According to PBE, AlLuO3 in C2/m has a volume per atom of 13.2 Å^3/atom.

According to Stillinger-Weber (force field), Cd3ZnTe2Se2 in Pm (-0.75% biaxial strain in the (001) plane) has a volume per atom of 29.1 Å^3/atom.

At the PBE level, MgNi2In in Fm-3m (on the lattice of MgAg2In) shows a magnetic moment of 0.00 μ_B/atom.

Experiment gives EuO (Fm-3m) a volume of 17.01 Å³/atom (diffraction). At the PBE level, rock salt europous oxide shows a volume per atom of 16.2 Å^3/atom.

At the PBEsol+D3 level, a sheet of InGaTe2 (remark: doubtful) shows an ionization potential of 5.26 eV.

According to LDA, LaNiGa2 in Cmmm (+2.25% biaxial strain in the (001) plane) has an average DOS within approximately ±0.2 eV of the Fermi level of 0.703 states/eV per atom, a strain energy of 10.23 meV per atom and a half-trace of the in-plane stress tensor (compression negative) of 4.073 GPa.

According to PBE, Cs3La3Si2Br4 in Cc has a theoretical smallest direct gap of 0.696 eV.

At the PET-MAD-S 1.6 (machine-learned potential) level, AgAlMo2O8 in P2/c shows a bulk modulus B of 112 GPa.

At the PET-OMAD-S (machine-learned potential) level, HfSi2CGe2 in Cm shows a volume per atom of 17.6 Å^3/atom.

According to SevenNet-l3i5 (machine-learned potential), TiCoNiSi6 in Imm2 has a volume per atom of 14.0 Å^3/atom.

At the r2SCAN+rVV10 level, CaPbZr2O6 in Pmm2 (remark: doubtful) shows a direction-averaged hole mass m_h (harmonic mean) of 2.310 mₑ.

Measurements on BaSe (Fm-3m) find a smallest direct gap of 3.66 eV (NaCl structure, 2 K, at X). At the PBEsol level, rock salt barium monoselenide in Fm-3m shows a theoretical smallest direct gap of 2.026 eV.